First-principles data

## Hg$_{2}$BiBr (space group No. 160)
DFT-PBE results
volume: 40.1 Å³ per atom

## rock-salt LaSb (space group Fm-3m)
DFT-PBE results
volume: 35.0 Å³ per atom
experimental value: volume = 33.93 Å³/atom (diffraction)

## LiBiWO$_{6}$ (space group No. 74)
DFT-r2SCAN results
volume: 15.8 Å³ per atom

## spinel CdCr2O4 (space group Fd-3m), spins alternating (001) planes
DFT-PBEsol results
volume: 11.2 Å³ per atom
experimental value: CdCr2O4 (Fd-3m): volume = 11.34 Å³/atom (diffraction)

## InF$_{3}$ (space group No. 167)
DFT-PBEsol results
volume: 15.0 Å³ per atom
experimental value: volume = 15.19 Å³/atom (diffraction)

## Co$_{3}$TeO$_{6}$ (space group No. 146)
DFT-PBEsol results
remark: not the ground state
volume: 10.5 Å³ per atom
experimental value: Co3TeO6 (C2/c): volume = 11.28 Å³/atom (292 K, diffraction)

## ordered Zr$_{0.25}$Ti$_{0.75}$O$_{2}$ (space group No. 115), -2.4% biaxial strain in the (110) plane
DFT-PBE results
volume: 12.1 Å³ per atom

## MoRuN$_{2}$ (space group No. 194)
MACE-MPA-0 (machine-learned potential) results
volume: 9.9 Å³ per atom

## PbSiGe$_{2}$ (space group No. 156), -0.75% uniaxial strain along [11-20]
SevenNet-l3i5 (machine-learned potential) results
volume: 27.8 Å³ per atom

## MgBe2N2 (space group P-3m1)
DFT (LDA) results
volume: 7.3 Å³ per atom
experimental value: volume = 7.70 Å³/atom (diffraction)

## δ′-NbN (space group No. 194)
DFT-PBE results
volume: 10.8 Å³ per atom
experimental value: volume = 10.55 Å³/atom (diffraction)

## alpha-Sr2CrO4 (space group I4/mmm)
DFT-PBEsol results
volume: 12.6 Å³ per atom
experimental value: Sr2CrO4 (Pna21): volume = 14.80 Å³/atom (diffraction)